crystal, space group, system, observed, functional, remark, result
ordered Cd0.25Hg0.75Br2, No. 111, +2% biaxial strain in the (001) plane, -, PBE+D3(BJ), -, volume 33.4 Å³/atom
α-NiS, No. 194, -, "formation enthalpy -92.8 kJ/mol (NiAs type, 298 K)", optB88-vdW, -, formation energy -0.43 eV/atom
Ba2SnTiO6, No. 99, -, -, r²SCAN, -, volume 13.6 Å³/atom
Co3Ni2Si10, C2/m, +2.25% shear strain between [100] and [010], -, r²SCAN, -, computed band gap 0.00 eV
GaYN2, No. 156, -, -, GGA-PBE, doubtful, mean electronic relative permittivity 7.529
CuAu-ordered GaAlAs2, P-4m2, -, -, MACE-MPA-0 (machine-learned potential), -, lowest optical phonon at the zone centre (negative if imaginary) 92.75 cm⁻¹
WMoSe2Te2, P-6m2, -, -, optB88-vdW, -, shear modulus (Hill average) 27.37 GPa; Young's modulus (Hill average) 67.85 GPa; elastic constant C11 143.0 GPa; elastic constant C12 35.61 GPa; elastic constant C13 12.34 GPa; elastic constant C33 47.39 GPa
CoFe2O4, No. 227, +0.5% biaxial strain in the (001) plane, -, GGA-PBEsol, -, "density of states within about 0.4 eV of the Fermi level 0.811 states/eV per atom; spin polarisation near the Fermi level -91.76 %; largest spin moment on one atom 2.196 μB; energy relative to the unstrained cell 0.263 meV/atom; mean in-plane stress, positive in tension 1.002 GPa"
PdCo2, No. 187, -, -, MACE-MPA-0 (machine-learned potential), -, formation energy 0.08 eV/atom
NiFe2Co, No. 139, -, -, GGA-PBEsol, -, density 8.831 g/cm³; mean distance to the nearest neighbour 2.466 Å; lattice constant a 3.546 Å; lattice constant c 6.858 Å; mean distance from the Ni site to its 8 nearest neighbours 2.466 Å
LaCeBr6, P-6, +3% uniaxial strain along [0001], -, r²SCAN, -, largest spin moment on one atom 0.963 μB
ordered W0.5Mo0.5Se2, No. 187, -, "W0.5Mo0.5Se2 (monolayer, P63/mmc): optical gap 1.57 eV (monolayer, 300 K, photoluminescence)", rev-vdW-DF2, -, computed band gap 0.89 eV
Pb2TlTaO6, Fm-3m, -, -, SevenNet-l3i5 (machine-learned potential), -, volume 15.0 Å³/atom
Mo2RuCuAl8, Pmm2, +1% biaxial strain in the (001) plane, -, GGA-PBEsol, -, volume 17.8 Å³/atom
CuInTe2, No. 12, -, -, PBE+D4, -, density of states within about 0.2 eV of the Fermi level 0.635 states/eV per atom; mean Fermi velocity 6.076 10⁵ m/s
ordered Ba0.5Sr0.5VO3, No. 187, -, -, GGA-PBEsol, -, formation energy -2.72 eV/atom
Nb7MoN8, No. 25, +2.4% biaxial strain in the (010) plane, -, GGA-PBEsol, -, computed band gap 0.00 eV
CdMg5S3Te3, P3m1, -, -, PET-OMAD-S (machine-learned potential), without LO-TO splitting, highest zone-center phonon frequency 366 cm-1
Sc2YN3, P-3m1, -, -, PW91, -, volume 12.6 Å³/atom
FeAlO3, R32, -, "FeAlO3 (orthorhombic, Pna21): saturation moment per atom 0.08 μB (powder, approximate, spontaneous magnetization per Fe)", HSE03, -, net magnetic moment 0.00 μB/atom
B2 HfCo, -, on the lattice of HfRu, -, GGA-PBE, -, net magnetic moment 0.47 μB/atom
W2MoGeSi5, No. 8, "+1.5% biaxial strain in the (001) plane, other dimensions held", -, GGA-PBE, doubtful, density of states within about 0.2 eV of the Fermi level 0.115 states/eV per atom
PbGeCS, P3m1, -0.5% biaxial strain in the (0001) plane, -, PBE+D3(BJ), -, "energy relative to the unstrained cell 0.838 meV/atom; mean in-plane stress, positive in tension -1.220 GPa"
Sc2InGaO6, P-3m1, "+1.6% biaxial strain in the (0001) plane, other dimensions held", -, GGA-PBEsol, -, mean electron effective mass 0.28 m_e